Calculated properties

At the r2SCAN meta-GGA level, Li2Fe2PAs [P4mm] (+3% biaxial strain in the (110) plane, other dimensions held) shows a DOS near E_F (about ±0.2 eV) of 0.506 states/eV per atom.
At the DFT (PBEsol) level, LaYNi2Se6 (lanthanum yttrium nickel selenide) [P4/mmm] shows a DOS near E_F (about ±0.2 eV) of 0.594 states/eV per atom.
At the r2SCAN meta-GGA level, YRu2Si2 (yttrium ruthenium silicide) [I4/mmm] shows a DOS near E_F (about ±0.2 eV) of 0.443 states/eV per atom.
At the DFT (PBE) level, B2 FeRh [Pm-3m] shows a DOS near E_F (about ±0.2 eV) of 1.026 states/eV per atom, an average electron speed at the Fermi level of 3.032 10⁵ m/s, a spin polarization near the Fermi level of -80.91 %, a Voigt–Reuss–Hill shear modulus of 77.21 GPa, a Young's modulus (Voigt–Reuss–Hill average) of 205.1 GPa and an elastic stiffness c11 of 261.2 GPa. Experimentally, it has a Young's modulus of 170 GPa (measured Young's modulus).
According to DFT-LDA, La2FeCoSi2 (lanthanum iron cobalt silicide) [P-4m2] (-2.25% biaxial strain parallel to (001), zero out-of-plane strain) (remark: doubtful: the average over energy may be far from the value at the Fermi level itself, and can even change the other way) has a DOS near E_F (about ±0.2 eV) of 0.450 states/eV per atom.
According to DFT (PBE), the Ru-Pt compound Ru4Pt [P-3m1] ((0001) in-plane biaxial strain of -2%) has a DOS near E_F (about ±0.2 eV) of 0.909 states/eV per atom, an E_strain of 21.91 meV/atom and a ⟨σ_∥⟩ (tension positive) of -13.19 GPa.
At the DFT-LDA level, InScMn2O6 (indium scandium manganese oxide) [P-3m1] (-3.6% biaxial strain parallel to (0001), zero out-of-plane strain) shows a DOS near E_F (about ±0.2 eV) of 0.127 states/eV per atom, a spin polarization near the Fermi level of -30.70 % and a maximum atom-resolved spin moment of 3.458 μ_B.
At the r2SCAN meta-GGA level, NiAs-type RhTe (at the lattice parameters of RhBi) shows a DOS near E_F (about ±0.2 eV) of 0.655 states/eV per atom and an average electron speed at the Fermi level of 5.109 10⁵ m/s.
At the r2SCAN meta-GGA level, a 2D sheet of HfZrSe2Te2 shows a DOS near E_F (about ±0.2 eV) of 0.113 states/eV per atom.
According to MS2, Pt2GeSi [Pmc21] (+2% biaxial strain in the (001) plane) has a DOS near E_F (about ±0.2 eV) of 0.276 states/eV per atom.
According to DFT (PBE), RuRhNi [P3m1] has a DOS near E_F (about ±0.2 eV) of 1.503 states/eV per atom, an average electron speed at the Fermi level of 3.389 10⁵ m/s, a spin polarization near the Fermi level of -7.31 %, a ħω_p (directional average) of 6.890 eV, an intraband plasma frequency ω_p (E ∥ ab) of 7.248 eV and a c-axis unscreened plasma energy of 6.111 eV.
At the DFT-LDA level, HfZrTiN3 (hafnium zirconium titanium nitride) [P3m1] ((0001) in-plane biaxial strain of +3%) shows a DOS near E_F (about ±0.2 eV) of 0.351 states/eV per atom.
According to DFT-LDA, Sn2Ga2S5 [P-3m1] (on the lattice of Ge2Ga2S5) has a DOS near E_F (about ±0.2 eV) of 0.179 states/eV per atom.
According to DFT-LDA, V2H (vanadium hydride) [C222] has a DOS near E_F (about ±0.2 eV) of 0.679 states/eV per atom and an average electron speed at the Fermi level of 3.360 10⁵ m/s.
According to PBEsol+U, VRuO4 [Cmmm] has a DOS near E_F (about ±0.2 eV) of 0.589 states/eV per atom.
At the DFT (PBEsol) level, the Fe-Pt-Pd compound Fe2PtPd [P4/mmm] ((100) in-plane biaxial strain of -2%) shows a DOS near E_F (about ±0.2 eV) of 0.624 states/eV per atom, an average electron speed at the Fermi level of 4.233 10⁵ m/s, a spin polarization near the Fermi level of -51.48 %, a maximum atom-resolved spin moment of 2.901 μ_B, an E_strain of 11.16 meV/atom and a ⟨σ_∥⟩ (tension positive) of -6.548 GPa.
According to vdW-DF-C09, ilmenite (TiFeO3) (+3% biaxial strain parallel to (0001), zero out-of-plane strain) has a DOS near E_F (about ±0.2 eV) of 0.502 states/eV per atom, a spin polarization near the Fermi level of -100 % and a maximum atom-resolved spin moment of 3.632 μ_B. Measurements on unstrained TiFeO3 (ilmenite, R-3) find an ordered moment of 4 μB (for Fe).
At the rev-vdW-DF2 level, PbSiCSn [R3m] (at the lattice parameters of GeSiCSn) shows a DOS near E_F (about ±0.2 eV) of 0.292 states/eV per atom.
According to AM05, PdAuSn6Bi2 [C2] (on the lattice of NiAuSn6Bi2) has a DOS near E_F (about ±0.2 eV) of 0.431 states/eV per atom.
According to DFT (PBE), the Pt-In-Bi compound Pt6InBi [P4/mmm] (uniaxial strain ∥ [001]: +1.5%, transverse dimensions constant) has a DOS near E_F (about ±0.2 eV) of 0.445 states/eV per atom, an E_strain of 2.606 meV/atom and a uniaxial stress (+ tensile, − compressive) of 3.224 GPa.
According to LDA (VWN), WMoN2 (tungsten molybdenum nitride) [Pmm2] has a DOS near E_F (about ±0.2 eV) of 0.531 states/eV per atom.
At the DFT (PBEsol) level, Zr2MoN3 (zirconium molybdenum nitride) [Immm] shows a DOS near E_F (about ±0.2 eV) of 0.423 states/eV per atom.
At the r2SCAN+rVV10 level, hexagonal YPdAl [P-62m] shows a DOS near E_F (about ±0.2 eV) of 0.632 states/eV per atom.
According to DFT (PBE), awaruite (FeNi3) (uniaxial [111] strain of +0.5%) has a DOS near E_F (about ±0.2 eV) of 0.767 states/eV per atom, an average electron speed at the Fermi level of 3.149 10⁵ m/s, a spin polarization near the Fermi level of -60.88 %, a maximum atom-resolved spin moment of 2.902 μ_B, an E_strain of 0.235 meV/atom and a uniaxial stress (+ tensile, − compressive) of 1.529 GPa. In experiments on unstrained FeNi3 (Cu3Au type (L1_2), Pm-3m), the ordered moment is 2.97 μB (for Fe, 298 K, neutron diffraction and magnetization).
At the DFT (PBE) level, the Mo-Cu compound MoCu [R-3m] shows a DOS near E_F (about ±0.2 eV) of 0.751 states/eV per atom and an average electron speed at the Fermi level of 5.699 10⁵ m/s.
According to rev-vdW-DF2, the Ni-Al compound NiAl2 [P-3m1] (uniaxial [0001] strain of -2.4%) has a DOS near E_F (about ±0.2 eV) of 0.414 states/eV per atom.
At the DFT (PBEsol) level, the Fe-Co-Al compound Fe2CoAl [P4/mmm] shows a DOS near E_F (about ±0.2 eV) of 0.938 states/eV per atom, an average electron speed at the Fermi level of 2.414 10⁵ m/s, a spin polarization near the Fermi level of -60.18 % and a maximum atom-resolved spin moment of 1.942 μ_B.
According to PBE+D3(BJ), InGaAsSb [R3m] (uniaxial [0001] strain of +1%) has a DOS near E_F (about ±0.2 eV) of 0.112 states/eV per atom.
According to DFT (PBEsol), Sn2CGe [P3m1] (uniaxial [0001] strain of +1%) has a DOS near E_F (about ±0.2 eV) of 0.255 states/eV per atom and an average electron speed at the Fermi level of 4.007 10⁵ m/s.
According to DFT (PBEsol), the Li-Hf compound LiHf5 [P-62m] has a DOS near E_F (about ±0.2 eV) of 1.119 states/eV per atom.
At the DFT (PBEsol) level, MnP-type FeAs [Pnma] ((100) in-plane biaxial strain of -1.5%) (remark: doubtful) shows a DOS near E_F (about ±0.2 eV) of 0.302 states/eV per atom.
At the GFN1-xTB (tight binding) level, Si5C4Sn [R3m] (at a pressure of 10 GPa) shows a DOS near E_F (about ±0.2 eV) of 0.342 states/eV per atom.